CrIP, ultrathin sheet | rev-vdW-DF2 | E_f: 0.12 eV/atom
anatase-type O2Sn | DFT-PBEsol | relative permittivity ε_r (electronic contribution, averaged over directions): 4.183 | n_avg (long-wavelength limit, mean over directions): 2.045 [lab value: O2Sn (P42/mnm): electronic permittivity = 4.05 (average over crystal directions), refractive index = 2 (at 589 nm)]
ordered Ba0.5Sr0.5O2 in Amm2, 1 + 1 superlattice | PBE+D3 (remark: doubtful) | hole eff. mass (directional harmonic avg.): 2.098 mₑ
ZrTiCl8 in P-1, 2 + 2 superlattice | vdW-DF-cx (remark: doubtful: it includes the strain energy of another functional's geometry) | E_f: -1.84 eV/atom
Co3Mn in Pmm2 | PET-OMat-S (machine-learned potential) | E_f: 0.04 eV/atom
NaInSe2 in I-42d | PET-OMat-S+D3(BJ) (machine-learned potential) | E_f: -0.79 eV/atom
TaTiB4 in P6/mmm, 1 + 1 superlattice | PET-OMat-S (machine-learned potential) | average volume per atom: 8.9 Å³/atom
AlIrMo6 in P-4m2, 2 + 2 superlattice | DFT-r2SCAN | E_f: -0.17 eV/atom
AgCl2Na in P4/mmm, 3 + 3 superlattice | DFT-PBEsol | hole eff. mass (directional harmonic avg.): 0.751 mₑ
BiSbSTe2, sheet, two layers, turned 180°, Te over Sb | PBE+D3 (remark: doubtful) | ionization potential: 4.91 eV
rock-salt NZr in Fm-3m | SevenNet-l3i5 (machine-learned potential) | E_f: -1.72 eV/atom [lab value: formation enthalpy = -368.2 kJ/mol (cubic, 298 K)]
Mn2NiCuBiSb in Pmm2, 1 + 1 superlattice | DFT-PBEsol | net magnetization: 1.44 μ_B/atom